Calculated properties

1. Co1 Fe2 Ni1 in I$\bar{4}$m2, tetragonal: MEAM (force field) (remark: without LO-TO splitting) ω$_{max}$(Γ) 289 1/cm
2. ordered Al$_{0.5}$Ga$_{0.5}$N in Cm, monoclinic: GGA-PBE mass density 4.624 g/cc, mean NN distance 1.919 Å, unit cell dimension a 11.65 Å, b 3.174 Å, c-axis lattice parameter 5.491 Å, lattice angle β of the conventional cell 118.1 deg
3. Al1 In1 O3 in Cm, monoclinic: GGA-PBE mass density 5.370 g/cc, mean NN distance 1.916 Å, unit cell dimension a 12.14 Å, b 3.128 Å, c-axis lattice parameter 6.463 Å, lattice angle β of the conventional cell 106.9 deg
4. Ge1 Si3 Sn2 in P3m1, trigonal: PET-OMAD-S (machine-learned potential) V/N 24.6 Å³ per atom
5. S1 Se1 Zr1 in P3m1, trigonal, point defect Cl$_\text{Se}$, sublattice concentration 1/9: PET-OMat-S+D3(BJ) (machine-learned potential) ΔE$_{sub}$ -1.21 eV
6. ordered ZrSi$_{0.5}$Ge$_{0.5}$ in Pmn2$_{1}$, orthorhombic: PET-MAD-S 1.6 (machine-learned potential) (remark: without LO-TO splitting) ω$_{max}$(Γ) 329 1/cm
7. Mg1 O3 Si1 in R32, rhombohedral: GGA-PBE unit cell dimension a 4.900 Å, c-axis lattice parameter 12.90 Å
8. Cu (110) in Fm$\bar{3}$m, cubic, 19.3 Å thick: GGA-PBE workfunction 4.30 eV; vs measured: work function = 4.5 eV (single crystal, (110) face, angle-resolved photoemission)
9. InAs, (110) film, about 11 Å thick, with Sb for the outermost As: HSE06@PBE valence band maximum below the vacuum level 4.78 eV
10. L10 PtPd in P4/mmm, tetragonal, biaxially strained by -0.75% in the (001) plane: GGA-PBE (remark: doubtful) D(E) averaged from about 0.4 eV below to about 0.4 eV above E$_{F}$ 1.580 states/eV per atom
11. gamma''-Ni$_{3}$Nb (100), 7.3 Å thick: GGA-PBE D(E) averaged from about 0.2 eV below to about 0.2 eV above E$_{F}$ 1.050 states/eV per atom
12. O3 Sn1 Zn1 in C2/m, monoclinic: MACE-MPA-0 (machine-learned potential) formation energy from the elements -1.69 eV/atom
13. La1 Lu1 O3 (11$\bar{2}$0) in P3m1, trigonal, 7.5 Å thick: LAK calculated smallest direct gap 3.490 eV; vs measured: La1 Lu1 O3 (Pnma): optical gap = 5.6 eV (at an unstated temperature, on a single crystal)
14. Ge3 Pt4 Sn1 Y4 in P$\bar{4}$3m, cubic: GGA-PBEsol calculated band-gap energy 0.00 eV
15. Si1 Ti1, thin film exposing the (100) face, thickness ~11 Å, Ta replacing the outermost Ti atoms: GGA-PBE (remark: doubtful) D(E) averaged from about 0.2 eV below to about 0.2 eV above E$_{F}$ 0.645 states/eV per atom
16. Al1 Ga1 O6 Sc2 in R3, rhombohedral, point defect La$_\text{Sc}$ (site 2 of 2), sublattice concentration 1/8: LDA calculated widest DOS gap near the Fermi level E$_{F}$ 4.349 eV, calculated energy gap between occupied and unoccupied states 4.349 eV
17. TiB in Pnma, (001) surface, 9.1 Å film: SevenNet-l3i5 (machine-learned potential) γ$_{surf}$ 2.90 J m-2
18. Ni1 Ru1 (101) in P4/mmm, tetragonal, 10.6 Å thick: GGA-PBE mean NN distance 2.526 Å, z$_{max}$ − z$_{min}$ of the slab's atomic positions 8.417 Å, shortest interatomic distance 2.472 Å
19. ordered AlTe$_{0.5}$Se$_{0.5}$, two-dimensional crystal: PBE+D3(BJ) calculated widest DOS gap near the Fermi level E$_{F}$ 1.754 eV, calculated energy gap between occupied and unoccupied states 1.754 eV
20. Al2 Cu1, thin film exposing the (100) face, thickness ~9 Å, Ir replacing the outermost Al atoms: r²SCAN D(E) averaged from about 0.2 eV below to about 0.2 eV above E$_{F}$ 0.466 states/eV per atom
21. fcc Co: GGA-PBEsol D(E) averaged from about 0.2 eV below to about 0.2 eV above E$_{F}$ 1.142 states/eV per atom, average v$_{F}$ 3.741 10⁵ m/s, spin polarisation in the vicinity of the Fermi level -73.82 %, largest single-site spin moment (m$_{max}$) 1.612 Bohr magnetons; vs measured: Co (cubic close-packed (fcc), nanocrystalline, Fm-3m): ordered moment = 1.8 μB (film, 21.6 nm, for Co, 300 K, SQUID magnetometry)
22. Al3 Ga2 N6 Sc1 in Cm, monoclinic: GGA-PBE (remark: doubtful: it includes the strain energy of another functional's geometry) formation energy from the elements -0.99 eV/atom
23. Ge1 Nb1 Si1 Ti1 in Cm, monoclinic: GGA-PBE D(E) averaged from about 0.2 eV below to about 0.2 eV above E$_{F}$ 0.459 states/eV per atom, average v$_{F}$ 4.887 10⁵ m/s
24. pyrite-type OsS$_{2}$, point defect Ta$_\text{Os}$, with 25% tantalum: PBE+rVV10L calculated energy gap between occupied and unoccupied states 0.000 eV
25. Al1 Ga1 In3 Sb5 (11$\bar{2}$0) in R3m, rhombohedral, 9.0 Å thick: r²SCAN γ$_{surf}$ 0.46 J m-2
26. β-NaFeO2-type MgSiN$_{2}$ (100), 13.2 Å thick: GGA-PBE E$_{vac}$ − E$_{CBM}$ 2.52 eV
27. Ga1 In1 P1 Sb1 (11$\bar{2}$0) in R3m, rhombohedral, 8.5 Å thick: LDA E$_{vac}$ − E$_{CBM}$ 4.17 eV
28. GeO2 in I41/amd, (001) surface, 9.1 Å film: GGA-PBE γ$_{surf}$ 1.76 J m-2
29. O4 Ru1 Ti1 in Cmmm, orthorhombic: GGA-PBEsol V/N 10.4 Å³ per atom
30. Mo2 S5 Se3 W2 in Cm, monoclinic, point defect Cr$_\text{Mo}$ (next to 5 S and 1 Se), sublattice concentration 1/4: revTPSS (remark: doubtful: it includes the strain energy of another functional's geometry) ΔE$_{sub}$ 0.93 eV
31. Mg5ZnO6 in C2/m, N substituting for O (next to 5 Mg and 1 Zn), 1 in 12: GGA-PBE unit cell dimension a 15.71 Å, b 3.025 Å, c-axis lattice parameter 5.210 Å, average bond length at the dopant site (6 nearest neighbors) 2.143 Å, relative variation of the volume per atom 0.859 %
32. Cd1 Cl6 Ti1 in C2, monoclinic, two-dimensional crystal, layer count 1: PBE+D3(BJ) formation energy from the elements -1.39 eV/atom